DFT results

gold by PBE+D4 -> calculated E_g 0.00 eV; vs observed: band gap = 0 eV (a metal, no gap)
(100) AgCu2Cl3 surface [I-4m2], 5.7 Å film by DFT-PBEsol -> valence band maximum below the vacuum level 5.04 eV
InAuCuSb [P3m1], (11-20) surface, 8.6 Å film by DFT-PBE -> density of states within about 0.2 eV of the Fermi energy 0.540 states/eV per atom
Pb4HfTiSn2O12 [I4mm] by DFT-PBEsol -> volume 13.4 A^3/atom
SnGe2SiO8 [Pm] by rigid-ion Morse (force field) (remark: doubtful: the cell and its end members may not have kept one structure) -> mixing enthalpy with respect to P2/m Ge3SiO8 and P2/m Sn3SiO8 22.98 meV/atom
(10-10) CaCdPb surface [P-62m], 13.3 Å film by DFT-PBE -> density of states within about 0.2 eV of the Fermi energy 0.383 states/eV per atom
(11-20) ordered MgS0.6Se0.4 surface [R3m], 6.2 Å film by DFT-PBE -> calculated E_g 2.86 eV
ScZnInO4 [R3m], neutral Vac_Zn, 28-atom cell by DFT-PBEsol -> cell spin magnetic moment 2 μB, maximum local spin moment 0.450 μB
(100) molybdenum diphosphide surface [C2/m], 11.2 Å film by DFT-PBE -> surface formation energy 1.46 J/m2
Ca2CrWO8 [I-4m2] by PBEsol+U -> G_H 28.92 GPa, Young's modulus (Voigt–Reuss–Hill average) 77.18 GPa, highest phonon frequency at q = 0 for the cell used in the calculation 967.1 cm⁻¹, mixing enthalpy with respect to I41/amd CaCrO4 and I41/amd CaWO4 0.983 meV/atom
(110) germanium surface, 10.2 Å film, hydrogen-capped by DFT-r2SCAN -> valence band maximum below the vacuum level 4.56 eV
(110) B3 aluminum phosphide surface, 5.8 Å film by HSEsol -> CBM depth below vacuum 5.04 eV
delafossite LaCuO2 [R-3m] by SevenNet-0 (machine-learned potential) -> volume 18.3 A^3/atom; vs observed: volume = 18.10 Å³/atom (diffraction)
(110) MgAg2La surface [Fm-3m], 10.1 Å film by DFT-PBE -> calculated E_g 0.00 eV
SnGe4Si7 [Cm], P_Si (site 2 of 7), 7.14% P by DFT-PBE -> calculated gap between the highest occupied and lowest unoccupied levels 0.000 eV
Si3C [P-4m2], Ga_Si (next to 2 C), under +1.2% of biaxial strain in the (001) plane, 1 in 24 by DFT-PBEsol -> substitution energy 0.30 eV
pyrite-type SnO2 [Pa-3], (001) surface, 10.2 Å film by HSE03 -> calculated E_g 1.72 eV; vs observed: bulk SnO2 (rutile, P42/mnm): band gap = 3.6 eV (single crystal)
PtSSe, neutral S-on-Pt antisite in a sheet, 36-atom cell by GFN1-xTB (tight binding) -> calculated maximum bandgap in the neighbourhood of the Fermi energy 1.146 eV, calculated gap between the highest occupied and lowest unoccupied levels 1.146 eV
Na5Cl3Br2 [C2/m] by MACE-MPA-0+D3(BJ) (machine-learned potential) -> K_0 23 GPa
B8AsP3Sb4 [I-4m2] by DFT-PBEsol -> harmonic average of the effective mass of holes over crystal directions 0.248 m_e, mixing enthalpy with respect to P-4m2 B2AsSb and P-4m2 B2PSb 2.885 meV/atom
BiSbSTe2 [R3m], 2D sheet, 1 layer by PBE+D3(BJ) -> avg. NN distance r_NN 2.961 angstrom, thickness d from the bottommost to the topmost atom 6.964 angstrom, cell parameter a 4.173 angstrom
GaAl3N3P [P3m1] by DFT-r2SCAN -> calculated E_g 0.00 eV
(100) PtNiGeSi surface [P2_1], 9.7 Å film by DFT-r2SCAN (remark: doubtful: it includes the strain energy of another functional's geometry) -> surface formation energy 0.70 J/m2
MnCoSn2 [Fm-3m] by DFT-PBEsol (remark: not the ground state) -> E_f 0.21 eV/atom